PBEsol predicts that a Vac<sub>N</sub><sup>×</sup> center (site 6 of 6) in In<sub>4</sub>GaAlN<sub>6</sub> [P3m1, No. 156] (supercell size: 36 atoms) has a calculated widest gap near the Fermi level of 0.570 eV and a calculated gap between filled and empty levels of 0.000 eV.
optB88-vdW predicts that the (10-11) surface of corundum-type In2O3 [R-3c] (9.2 Å film) has an ionization potential of 6.9 eV. Experimentally, In2O3 (Ia-3) has an ionisation energy of 8.15 eV.
PBE gives InAl<sub>2</sub>N<sub>3</sub>(11-20) [P3m1, No. 156] (4.9 Å thin film) a mean distance to the nearest neighbour of 1.882 Å, a distance between the film's outermost nuclei of 3.716 Å and a shortest distance between two atoms of 1.798 Å.
r2SCAN gives TiTa<sub>2</sub>W<sub>3</sub>(100) [P2/m, No. 10] (5.6 Å thin film) (remark: doubtful: it includes the strain energy of another functional's geometry) a surface energy of 3.3 J/m².
PBE gives TiCu(11-20) [P-6m2, No. 187] (6.8 Å thin film) a density of states within about 0.2 eV of the Fermi level of 1.298 states/eV per atom.
LDA gives ordered Bi<sub>2</sub>S<sub>1.5</sub>Te<sub>1.5</sub>(010) [Cm, No. 8] (6.3 Å thin film) (remark: doubtful: the cell's symmetry or starting geometry may have kept it from a lower structure) a calculated band gap of 0.6 eV. As measured, bulk Bi2S1.5Te1.5 (alloy, R-3m) has a band gap of 0.2 eV (ARPES at 10-80 K).
PBEsol gives TiPdSi<sub>2</sub> [P2<sub>1</sub>/m, No. 11] (remark: without LO-TO splitting) a top optical phonon of 450 cm⁻¹.
PBEsol predicts that RhCo(11-20) [R-3m, No. 166] (6.5 Å thin film) has a density of states within about 0.2 eV of the Fermi level of 1.401 states/eV per atom, a spin polarisation near the Fermi level of -30.71 % and a largest spin moment on one atom of 2.031 μB.
MACE-MPA-0 (machine-learned potential) predicts that a neutral Fe vacancy in FeBr3 [R-3] (under -2.4% of biaxial strain in the (0001) plane, 32-atom cell, Fe-rich) (remark: doubtful: it includes the strain energy of another functional's geometry) has a defect formation energy of 2.1 eV.
PBE gives an Al<sub>Pb</sub> center (next to 3 S and 3 Se) in ordered PbS<sub>0.4</sub>Se<sub>0.6</sub> [C2/m, No. 12] (1 out of 15) a substitution energy of 0.3 eV.
PET-MAD-S 1.6 (machine-learned potential) gives the (10-10) surface of ZrSiC2 [P63mc] (8.5 Å film) a surface energy of 1.3 J/m².
PBEsol gives an As<sub>Ge</sub> center (site 1 of 12) in Ge<sub>3</sub>C [Cm, No. 8] (1 out of 36) (remark: doubtful: it relaxed to a cell whose proportions differ from the given one's by over 8%) a density of states within about 0.4 eV of the Fermi level of 0.163 states/eV per atom.
SCAN gives the (001) surface of BaTeO3 [P21/m] (6.8 Å film) an electron affinity of 1.3 eV.
optB88-vdW gives an ultrathin sheet of MoSSe [Imm2, No. 44] (number of layers: 1) a mean electron mass of 0.58 electron masses.
r2SCAN+D3(BJ)-ATM predicts that Al3AsP2 [Cmc21] has an energy of formation of -0.7 eV per atom.
r2SCAN predicts that KLaHf<sub>2</sub>O<sub>6</sub>(100) [Imm2, No. 44] (5.9 Å thin film) has a calculated band gap of 3.9 eV.
LDA predicts that Mn<sub>3</sub>Sn(0001) [P6<sub>3</sub>/mmc, No. 194] (6.5 Å thin film) (remark: doubtful: it includes the strain energy of another functional's geometry) has a surface energy of 2.4 J/m².
MACE-MPA-0 (machine-learned potential) predicts that alpha-cristobalite-like CO<sub>2</sub> [P4<sub>1</sub>2<sub>1</sub>2, No. 92] has an energy of formation of -1.0 eV per atom.
PBE gives hcp In [P6<sub>3</sub>/mmc, No. 194] a density of states within about 0.4 eV of the Fermi level of 0.488 states/eV per atom.
MACE-MPA-0 (machine-learned potential) gives Tl<sub>3</sub>AsSeS<sub>2</sub> [Cm, No. 8] a bulk modulus of 11 GPa.
LDA gives Cl substituting for S (site 4 of 4) in Mo3ReS8 [Pmm2] (6.25% Cl) (remark: doubtful: the average over energy may be far from the value at the Fermi level itself, and can even change the other way) a density of states within about 0.4 eV of the Fermi level of 0.350 states/eV per atom.
PBE predicts that ordered Na<sub>0.5</sub>Li<sub>0.5</sub>NbO<sub>3</sub> [R3, No. 146] has a lattice constant a of 5.396 Å and a lattice constant c of 14.01 Å.
PW91 predicts that bcc Mo(001) (9.4 Å thin film) has a calculated band gap of 0.0 eV. As measured, bulk Mo (Im-3m) has a band gap of 0 eV (a metal, no gap).
PBE gives NbAl<sub>2</sub>Ga [I-4m2, No. 119] a volume of 16 Å³ per atom.
PBEsol predicts that ordered Sc<sub>0.5</sub>In<sub>0.5</sub>N(11-20) [R-3m, No. 166] (6.6 Å thin film) has an ionization potential of 4.4 eV.
revTPSS predicts that Ti<sub>3</sub>NbSi<sub>4</sub> [Pmmm, No. 47] has a density of states within about 0.4 eV of the Fermi level of 0.580 states/eV per atom.
r2SCAN predicts that an O<sub>N</sub> center in Zr<sub>3</sub>CN<sub>2</sub> [I4/mmm, No. 139] (10% O substitution) has a lattice constant a of 3.271 Å, a lattice constant c of 13.94 Å, a mean distance from the doped site to its 6 nearest neighbours of 2.398 Å and a change in volume per atom of 0.104 %.
r2SCAN predicts that an Al<sub>B</sub><sup>×</sup> center in BAlAs<sub>2</sub> [P-4m2, No. 115] (supercell size: 32 atoms) has a calculated widest gap near the Fermi level of 0.888 eV and a calculated gap between filled and empty levels of 0.888 eV.
r2SCAN gives a (110) film of KCl (about 11 Å thick, with Ag for the outermost K) an ionization potential of 7.3 eV.
PET-OMat-S (machine-learned potential) predicts that an ultrathin sheet of ordered SnSe<sub>1.25</sub>S<sub>0.75</sub> (remark: doubtful: the cell and its end members may not have kept one structure) has an energy of mixing from SnSe2 and SnS2 as such sheets of 6.578 meV/atom.
PBE+D3(BJ) gives a neutral O interstitial in beta-InSe [P63/mmc] (under -4.5% of biaxial strain in the (0001) plane, 32-atom cell, In-rich) a defect formation energy of -0.2 eV.
PBEsol predicts that Ga2Al4P3Sb3 [Pm] has a density of 4.005 g/cm³, a mean distance to the nearest neighbour of 2.454 Å, a lattice constant a of 7.086 Å, a lattice constant b of 4.097 Å, a lattice constant c of 10.08 Å and a β of the conventional cell of 90.04 °.